formula & symmetry & case & functional & remark & result & measured \\
\hline
Ag5 Ba2 S1 Se5 Y1 & Cm, monoclinic & - & r²SCAN & - & m_h* (harmonic average over directions) 0.606 m_0 & - \\
Cd4S3Te & Pm & - & revTPSS & - & formation enthalpy -0.49 eV per atom & - \\
Ag1 Ba1 Pd2 Pt2 & Imm2, orthorhombic & - & PBEsol+DMFT & - & largest lasting magnetic moment of any d shell in the paramagnetic regime 0.040 Bohr magnetons; maximum equal-time d-shell moment 0.648 Bohr magnetons; m*/m_band 1.030 & - \\
As2 B7 N5 & I-4m2, tetragonal & - & TASK & - & calculated band gap 0.61 eV & - \\
Ag4 Al3 & Immm, orthorhombic & under biaxial strain of +2% in the (001) plane, other dimensions fixed & HISS & - & calculated band gap 0.00 eV & - \\
Ge1 Si2 Sn1 & P-4m2, tetragonal & - & LDA & - & formation enthalpy 0.11 eV per atom & - \\
Au1 Cu1 O4 Rb2 & Amm2, orthorhombic & - & HSE06 & - & average volume per atom 21.0 Å³ per atom & - \\
In1 Lu1 Mg2 Y2 & P-3m1, trigonal & +1.5% biaxial strain parallel to (0001) & HSE06 & - & lowest q = 0 optical phonon frequency ν_opt (minus sign if imaginary) 76.25 cm-1 & - \\
Ir1 Mg1 Tl1 Zr1 & F-43m, cubic & - & LDA & - & bulk modulus K 148 GPa & - \\
MnP-type NiGe & - & -3% biaxial strain parallel to (001) & r²SCAN & - & average volume per atom 13.0 Å³ per atom & unstrained NiGe (Pnma): volume = 13.40 Å³/atom (diffraction) \\
Ti2Ru3Sb2 & R3m & - & DD-PBE0 & - & calculated lowest direct bandgap 1.093 eV & - \\
S2 V3 & I4/mmm, tetragonal & - & r2SCAN+D3(BJ) & - & density of states within about 0.2 eV of the Fermi energy 0.662 states/eV per atom & - \\
Al3 Au2 Hf1 Ni1 Ti2 & Amm2, orthorhombic & - & HSE06 & - & density of states within about 0.2 eV of the Fermi energy 0.334 states/eV per atom & - \\
C2 Hf3 N2 Nb1 & P-6m2, hexagonal & - & HSE06 & - & elastic constant C33 622.8 GPa; elastic constant C44 120.5 GPa; Poisson's ratio ν_H in the Hill approximation 0.244; v_L (polycrystal) 6.370 km s⁻¹; shear sound speed (polycrystalline) 3.705 km s⁻¹; θ_D^el 538.5 K & - \\
Ba3 O4 S5 Sc2 Zr1 & P1, triclinic & - & MACE-MPA-0 (machine-learned potential) & - & bulk modulus K 52 GPa & - \\
Br1 H1 S1 Tl2 & P4mm, tetragonal & lattice parameters set to Tl2HSI values & PBEsol & without LO-TO splitting & ω_max(Γ) 2532 cm-1 & - \\
Co6 Ga4 Mn1 V1 & C2/m, monoclinic & - & r2SCAN+rVV10 & doubtful & density of states within about 0.4 eV of the Fermi energy 0.488 states/eV per atom; DOS spin polarization near E_F 16.77 %; largest local spin magnetic moment μ_spin 3.303 Bohr magnetons; energy relative to the composition-weighted average of MnCo3Ga2 and VCo3Ga2 in their Cmmm forms -17.05 meV atom⁻¹ & - \\
LiNbO3-type ZnSnO3 & - & +4.5% strain along [1-100], no Poisson relaxation & r²SCAN & - & lowest q = 0 optical phonon frequency ν_opt (minus sign if imaginary) 93.97 cm-1; average ε_∞ 4.539; n_∞ (orientational average) 2.131 & - \\
Ag1 Au1 Sc1 Y1 & F-43m, cubic & - & PBEsol & - & elastic constant C44 26.62 GPa; Poisson's ratio ν_H in the Hill approximation 0.377; v_L (polycrystal) 3.826 km s⁻¹; shear sound speed (polycrystalline) 1.702 km s⁻¹; θ_D^el 207.7 K & - \\
In1 S1 Tl1 & Cmcm, orthorhombic & under biaxial strain of -2.4% in the (001) plane, other dimensions fixed & PBEsol & - & lowest q = 0 optical phonon frequency ν_opt (minus sign if imaginary) 31.15 cm-1 & - \\
Mo2 Ta1 W3 & P4/mmm, tetragonal & - & r²SCAN & - & average volume per atom 16.1 Å³ per atom & - \\
Zr5In3 & Cmmm & - & PET-OMat-S (machine-learned potential) & - & average volume per atom 22.5 Å³ per atom & - \\
Ag1 Br1 Cl1 & P21/m, monoclinic & - & rVV10 & - & lattice parameter a 6.707 Å; lattice parameter b 3.732 Å; cell parameter along the c axis 6.923 Å; mass density 4.706 g/cm^3; average nearest-neighbour interatomic distance 2.565 Å; β angle of the conventional unit cell 114.6 deg & - \\
Cd2 Ge1 P4 Sn1 & I-4, tetragonal & +3.6% biaxial strain parallel to (100) & r²SCAN & - & average volume per atom 24.7 Å³ per atom & - \\
Ge3 O8 Ti1 & P2/m, monoclinic & - & PET-MAD-S 1.6 (machine-learned potential) & - & average volume per atom 9.6 Å³ per atom & - \\
Ga3 Os1 & P42/mnm, tetragonal & -1.2% biaxial strain parallel to (001) & PBEsol & - & calculated band gap 0.59 eV & - \\
Ni1 Rh5 & P-6m2, hexagonal & - & PBEsol & - & average volume per atom 13.1 Å³ per atom & - \\
Ba2 Na1 O4 Sc1 & P4/mmm, tetragonal & - & MACE-MPA-0 (machine-learned potential) & - & bulk modulus K 66 GPa & - \\
Ag1 Au1 O4 Sr2 & C2/m, monoclinic & - & LDA & - & average volume per atom 14.8 Å³ per atom & - \\
Rb2CdGeSe4 & I-42m & - & MGGAC & - & m_e* 0.55 m_0 & - \\
Ca1 Si1 Sr1 & P42/mmc, tetragonal & - & SevenNet-0 (machine-learned potential) & without LO-TO splitting & ω_max(Γ) 205 cm-1 & - \\
Br2 H2 S1 Se1 Tl4 & Pm, monoclinic & - & MACE-MPA-0 (machine-learned potential) & - & formation enthalpy -0.56 eV per atom & - \\